Computed values

Crystal	Space group	Case	observed	Functional	Remark	Electron affinity χ [eV]
Sb2SeTe2	R3m	2D form, 2L	-	LDA	doubtful	5.2
germanium selenide	-	2D form	-	MS2	-	3.3
orthorhombic germanium monosulfide	-	2D form, 4L	GeS (Pnma): electron affinity 4.11 eV (photoemission ionisation energy minus band gap)	rev-vdW-DF2	-	3.8
BiCdS2Br	C2/m	(100) slab, 13.2 Å slab	-	HSE03	-	4.2
CaSrPCl	P4/mmm	(110) slab, 9.1 Å slab	-	rSCAN	-	2.4
AlGaPSb	P3m1	(11-20) slab, 8.2 Å slab	-	PBEsol	-	3.9
β-gallium telluride	-	2D form, number of layers: 1	-	PBE+D4	-	3.8
lithium iodide	-	(110)-oriented slab, t ≈ 11 Å, outermost I atoms replaced with H	-	HSE06@PBE	-	1.2
gallium(II) sulfide	-	2D form	-	HSE03	-	3.6
SnGeSe2	Pmc21	2D form, number of layers: 1	-	HSE06@PBE	doubtful	3.1
VSi3C4	P3m1	(11-20) surface, 7.8 Å film	-	PBE	-	4.5
bismuth telluride	R-3m	2D form, 2L	Bi2Te3 (R-3m): electron affinity 5.2 eV	HSE06@PBE	-	4.2
Mg2Cl3Br	P-6m2	(11-20) slab, 6.5 Å slab	-	HSE03	-	3.3
θ-alumina	C2/m	(100) slab, 17.4 Å slab	Al2O3 (amorphous): electron affinity 3 eV	LDA	-	2.5
BeHgZnTe3	Cm	(010) surface, 6.4 Å film	-	r2SCAN	-	3.6
Zn3Hg2S5	R3m	(11-20) slab, 3.9 Å slab	-	PBEsol	-	3.9
GeSi2	C2/m	(001) slab, d_slab = 19.2 Å, hydrogen termination	-	HSE06@PBE	-	3.4
GaBP2	P3m1	(11-20) slab, 3.5 Å slab	-	SCAN	-	4.3
ZnCdSe2	Cm	(010) slab, 6.2 Å slab	-	HSE06	-	3.5
SnPbO2	-	2D form	-	PBE	doubtful	1.8
PtSeTe	P3m1	(11-20) slab, 3.9 Å slab	-	PBEsol	-	4.2
Sn2Ge2H	-	sheet, with Br for the outermost H	-	HSE06	-	5.5
AlGa3N4	Cm	(010) slab, 4.7 Å slab	-	HSE06@PBE	-	3.7
AlInN2	-	(11-20)-oriented slab, around 8 Å in thickness, indices relative to the ordered structure's axes, outermost In exchanged for Ga	-	HSE06	-	3.9
Hf3ZrSe8	C2/m	sheet, 1 layer	-	r2SCAN+D3(BJ)	-	5.0
Zn2CdTe3	I-4m2	(100) slab, 8.8 Å slab	-	HSE06@PBE	-	3.2
GaInSSe	R3m	2D form, number of layers: 1	-	PBE0@PBE	doubtful	3.9
Cd2MgS3	Pmn21	(100) slab, 4.1 Å slab	-	PBEsol	-	3.7
In2PAs	Pmn21	(100) slab, 6.4 Å slab	-	WC	-	4.5
1T-SnSSe	-	2D form, 3L	-	LDA	doubtful	5.8
perovskite barium zirconium sulfide	Pnma	(001) slab, 10.4 Å slab	-	HSE06@PBE	-	4.3
LiGaO2	Pna21	(100) surface, 10.8 Å film	-	PW91	-	3.7